Calculated properties

Within LDA, rock-salt InN (space group Fm-3m) (+0.75% uniaxial strain along [001]) is found to have an average volume per atom of 12.2 Å³/atom. In the lab, unstrained InN (P63mc) shows a volume of 15.39 Å³/atom (diffraction).

ordered Sc<sub>0.25</sub>Ga<sub>0.25</sub>Al<sub>0.5</sub>N (space group P-42m, No. 111) was studied in PBE, where its average volume per atom equals 12.0 Å³/atom.

Within LDA, Zr<sub>2</sub>TiGeO<sub>8</sub> (space group Cm, No. 8) (biaxially strained by +2% in the (100) plane) is found to have an average volume per atom of 13.1 Å³/atom.

Within PBEsol, C15 ScAl<sub>2</sub> (space group Fd-3m, No. 227) is found to have an average volume per atom of 17.8 Å³/atom.

Within SevenNet-l3i5 (machine-learned potential), LaTiO<sub>3</sub> (space group P3m1, No. 156) (remark: doubtful: it relaxed to a cell whose proportions differ from the given one's by over 8%) is found to have an average volume per atom of 13.9 Å³/atom. Experiment gives LaTiO3 (Pm-3m) a volume of 12.05 Å³/atom (diffraction).

MoPb<sub>2</sub> (space group P6<sub>4</sub>22, No. 181) (-0.75% axial strain in the [1-100] direction) was studied in LDA, where its average volume per atom equals 21.3 Å³/atom.

Within PBE, antiperovskite Sc<sub>3</sub>BIn (space group Pm-3m, No. 221) is found to have an average volume per atom of 20.6 Å³/atom. When it is measured, the volume is 18.96 Å³/atom (diffraction).

Within PBEsol+D3(BJ), MgAg<sub>2</sub>In (space group Fm-3m, No. 225) is found to have an average volume per atom of 17.4 Å³/atom.

Within PET-OMat-S (machine-learned potential), TlAl2CAs (space group P4mm) is found to have an average volume per atom of 21.0 Å³/atom.

Within MACE-MPA-0 (machine-learned potential), Li<sub>2</sub>PbTa<sub>2</sub>O<sub>7</sub> (space group I4/mmm, No. 139) is found to have an average volume per atom of 12.5 Å³/atom.

Within PBE, Cs₂PtCl₆ (space group Fm3̄m, no. 225) is found to have an average volume per atom of 32.9 Å³/atom. When it is measured, the volume is 29.35 Å³/atom (diffraction).

ordered Sn<sub>0.8</sub>Ge<sub>0.2</sub>Se<sub>0.2</sub>Te<sub>0.8</sub> (space group R3m, No. 160) was studied in PET-OMat-S (machine-learned potential), where its average volume per atom equals 31.3 Å³/atom.

Within MS2, Mg (space group Im-3m) is found to have an average volume per atom of 22.6 Å³/atom. Experimentally, Mg (P63/mmc) has a volume of 23.79 Å³/atom (diffraction).

Within WC, CoNbO<sub>4</sub> (space group Cmmm, No. 65) (pressure: 5 GPa) is found to have an average volume per atom of 9.9 Å³/atom. Measurements on CoNbO4 (C2/m) at ambient pressure find a volume of 11.76 Å³/atom (diffraction).

Within PET-OMAD-S (machine-learned potential), zinc-blende CdTe (+2.4% axial strain in the [111] direction) is found to have an average volume per atom of 34.6 Å³/atom. As measured, unstrained CdTe (F-43m) has a volume of 34.01 Å³/atom (diffraction).

Sc2InGaO6 (space group P-6m2) (at 1.5 GPa) was studied in SevenNet-l3i5 (machine-learned potential), where its average volume per atom equals 12.3 Å³/atom.

Eu<sub>2</sub>Nd<sub>3</sub>Hg<sub>3</sub> (space group P6<sub>3</sub>/mcm, No. 193) was studied in PBE+U, where its average volume per atom equals 32.2 Å³/atom.

Ge<sub>2</sub>Ga<sub>2</sub>Te<sub>5</sub> (space group P-3m1, No. 164) (pressure: 2 GPa) was studied in rVV10, where its average volume per atom equals 27.2 Å³/atom.

Within PET-MAD-S 1.6+D3(BJ) (machine-learned potential), NbMo₂ReS₈ (space group #44) ((010)-plane biaxial strain: -0.75%) is found to have an average volume per atom of 17.8 Å³/atom.

Within PET-MAD-S 1.6 (machine-learned potential), Ge<sub>3</sub>Si<sub>2</sub>C<sub>7</sub> (space group Cm, No. 8) (biaxially strained by +2.4% in the (100) plane) is found to have an average volume per atom of 11.4 Å³/atom.

Within PET-OMat-S (machine-learned potential), C15 CaPt2 (space group Fd-3m) is found to have an average volume per atom of 19.1 Å³/atom.

Within PBE+D4, ordered GaAs<sub>0.5</sub>Sb<sub>0.5</sub> (space group P-4m2, No. 115) is found to have an average volume per atom of 25.9 Å³/atom.

Within rigid-ion Morse (force field), alpha-Al<sub>2</sub>O<sub>3</sub> (space group R-3c, No. 167) (pressure: 12 GPa) is found to have an average volume per atom of 8.0 Å³/atom. Measurements on Al2O3 (R-3c) at ambient pressure find a volume of 8.47 Å³/atom (diffraction).

Bi (space group Pm-3m, No. 221) (pressure: 10 GPa) was studied in PBEsol, where its average volume per atom equals 29.2 Å³/atom. When Bi (R-3m) at ambient pressure is measured, the volume is 35.07 Å³/atom (78 K, diffraction).

CdI2-type SnSe<sub>2</sub> (biaxially strained by +2% in the (0001) plane) was studied in LDA, where its average volume per atom equals 24.9 Å³/atom. When unstrained SnSe2 (P-3m1) is measured, the volume is 25.73 Å³/atom (diffraction).

TiSiC<sub>2</sub> (space group P3m1, No. 156) was studied in PBE, where its average volume per atom equals 11.8 Å³/atom.

Within PBEsol, YSc2N3 (space group P-3m1) is found to have an average volume per atom of 12.2 Å³/atom.

SnGe<sub>2</sub>Se<sub>3</sub> (space group P-3m1, No. 164) (biaxially strained by +2% in the (0001) plane) was studied in AM05, where its average volume per atom equals 23.6 Å³/atom.

rock-salt PbSe (space group Fm-3m) was studied in PBEsol, where its average volume per atom equals 28.3 Å³/atom. Experimentally, it has a volume of 28.71 Å³/atom (diffraction).

Within PBE, LiBiO<sub>3</sub> (space group R-3, No. 148) is found to have an average volume per atom of 13.0 Å³/atom.

ordered Cd<sub>0.625</sub>Zn<sub>0.375</sub>S<sub>0.875</sub>Se<sub>0.125</sub> (space group P3m1, No. 156) was studied in PBE, where its average volume per atom equals 24.3 Å³/atom.

NaBeSb (space group P6<sub>3</sub>/mmc, No. 194) (biaxially strained by -0.8% in the (0001) plane) was studied in PBEsol, where its average volume per atom equals 22.4 Å³/atom. Experimentally, unstrained NaBeSb (P63/mmc) has a volume of 23.10 Å³/atom (diffraction).